DFT results

When hexagonal CaPd5 (P6/mmm) (biaxially strained by -1.6% in the (0001) plane) is calculated with DFT (PBEsol), the unit-cell parameter a is 5.173 angstrom, the lattice constant c is 4.436 angstrom, the density is 9.241 g/cm^3, the ⟨dNN⟩ is 2.682 angstrom, the d_min(Ca–first shell) is 2.987 angstrom and the maximum first-shell Ca–neighbour separation r_max is 3.407 angstrom. When unstrained CaPd5 (P6/mmm) is measured, a = 5.147, c = 4.224 Å (diffraction).

We ran DFT (PBEsol) on tetragonal Ti2CuAl (P4/mmm) and found that its density of states within about 0.2 eV of the Fermi energy is 0.984 states/eV per atom.

When monoclinic TaNbP4 (Cm) (under uniaxial strain of +1.2% in the [100] direction) is calculated with PET-MAD-S 1.6 (machine-learned potential), the elastic strain energy is 1.871 meV atom⁻¹ and the tension-positive uniaxial stress is 3.005 GPa.

When tetragonal TaWO4 (I41md) is calculated with DFT (PBEsol), the formation enthalpy is -2.3 eV atom⁻¹.

We ran MACE-MPA-0 (machine-learned potential) on Cd2HgZn3Te6 (P3m1) (P3m1 order with 40% unlike pairs) and found that its mean atomic volume is 33 Å3/atom.

When monoclinic Sn4S5SeTe2 (Cm) (biaxially strained by +1.5% in the (010) plane) is calculated with DFT (PBE), the mean atomic volume is 28 Å3/atom.

When tetragonal RhCo3Ni4Al8 (P4/mmm) ([110]–[001] shear strain: +0.75%) is calculated with DFT (PBE), the density of states within about 0.4 eV of the Fermi energy is 0.506 states/eV per atom.

When monoclinic V4Sn2O9F2 (C2/m) is calculated with r2SCAN meta-GGA, the net spin moment is 0.2 μB per atom.

When 3R-MoSSe (-3% equibiaxial strain in (0001), other strain components zero) is calculated with MACE-MPA-0+D3(BJ) (machine-learned potential) (remark: without LO-TO splitting), the highest optical phonon frequency at Γ is 450 1/cm. In the lab, MoSSe (Janus 2H-type monolayer, P3m1) shows a highest zone-centre phonon of 441 cm⁻¹ (monolayer, 298 K, Raman).

When monoclinic BiSbTe3 (C2/m) is calculated with PBE+D3(BJ), the unit-cell parameter a is 15.42 angstrom, the length of lattice vector b is 4.283 angstrom, the lattice constant c is 9.634 angstrom, the density is 7.467 g/cm^3, the ⟨dNN⟩ is 2.950 angstrom and the lattice angle β of the conventional cell is 94.13 °.

When monoclinic CuGaI4 (P2/m) is calculated with r²SCAN+D3(BJ), the d_min(Cu–first shell) is 2.818 angstrom and the maximum first-shell Cu–neighbour separation r_max is 2.825 angstrom.

We ran DFT (PBEsol) on cubic CoAgAl (F-43m) (remark: not the ground state) and found that its density of states within about 0.2 eV of the Fermi energy is 1.671 states/eV per atom, its ⟨vF⟩ is 1.876 10⁵ m/s, its spin polarization near the Fermi level is -70.29 % and its maximum spin magnetic moment on a single atom is 1.221 μ_B.